First-principles data

Compound & Space group & System & measured & Functional & Remark & Result \\
\hline
Pb$_{5}$HgSe$_{6}$ & No. 12 & +1.5% biaxial strain in the (001) plane & - & hybrid DFT (HSE06) & - & lattice constant a 7.604 Å; lattice constant b 13.06 Å; lattice constant c 7.441 Å; density 8.206 g/cm³; mean distance to the nearest neighbour 2.964 Å; shortest distance from Pb to its first shell of neighbours 2.989 Å \\
Sr$_{2}$Bi$_{2}$S$_{7}$ & No. 74 & - & - & DFT (LDA) & doubtful & density of states within about 0.4 eV of the Fermi level 0.236 states/eV per atom \\
2H-CuGaO2 & P63/mmc & +1% uniaxial strain along [0001] & unstrained CuGaO2 (Pna21): band gap = 1.47 eV (powder, diffuse reflectance absorption edge) & r2SCAN0 & - & theoretical smallest direct gap 4.822 eV \\
GeBi2Te4 & R-3m & R-3m order with 20% unlike pairs & - & r2SCAN+rVV10 & - & volume 32.7 Å³ per atom \\
SnGe$_{3}$Se$_{3}$Te & No. 6 & -1.2% biaxial strain in the (001) plane & - & r2SCAN+rVV10 & - & hole mass (harmonic mean over directions) 0.348 m_e; energy relative to the unstrained cell 2.099 meV/atom; mean in-plane stress, positive in tension -1.015 GPa \\
Gd$_{3}$InO & No. 221 & - & - & PBEsol+SOC & - & density of states within about 0.2 eV of the Fermi level 1.268 states/eV per atom; largest spin moment on one atom 6.774 μB; largest orbital moment on one atom, in size 0.098 μB \\
ordered Sn$_{1.25}$Si$_{0.75}$Pb & No. 156 & at 0.5 GPa & - & hybrid DFT (HSE06) & - & density of states within about 0.4 eV of the Fermi level 0.128 states/eV per atom \\
Li9BiSb2 & Immm & -1.5% biaxial strain in the (001) plane & - & DFT-PBEsol & doubtful & mean electron effective mass 0.36 electron masses \\
KAg3HgC6N6 & P312 & - & - & DFT-PBEsol & doubtful: it relaxed to a cell whose proportions differ from the given one's by over 8% & hole mass (harmonic mean over directions) 0.750 m_e \\
Sn$_{6}$H$_{16}$O$_{4}$P$_{2}$ & No. 2 & -0.75% biaxial strain in the (100) plane & - & HSE06+D3 & - & theoretical smallest direct gap 3.761 eV; hole mass (harmonic mean over directions) 1.354 m_e; energy relative to the unstrained cell 0.185 meV/atom; mean in-plane stress, positive in tension -0.109 GPa \\
Co$_{4}$RuSi$_{5}$ & No. 83 & - & - & HISS & - & theoretical band gap 0.00 eV \\
C$_{8}$H$_{14}$O$_{4}$ & No. 1 & at 1.5 GPa & - & rVV10 & - & longest distance from C to its first shell of neighbours 1.538 Å; change in volume -7.858 % \\
Mg$_{5}$TaO$_{6}$ & No. 12 & - & - & DFT (r2SCAN) & doubtful: a missing or small moment may come from starting with too little spin, or none & volume 9.9 Å³ per atom \\
La$_{2}$AsBi & No. 123 & - & - & RPA@r2SCAN & - & energy relative to the R-3m order 42.66 meV/atom \\
TiCoPtAl & Pmma & +1.5% uniaxial strain along [010] & - & SevenNet-0 (machine-learned potential) & - & volume 14.1 Å³ per atom \\
Ca4Ni4Pb & C2/m & - & - & DFT-PBEsol & - & density of states within about 0.2 eV of the Fermi level 0.640 states/eV per atom \\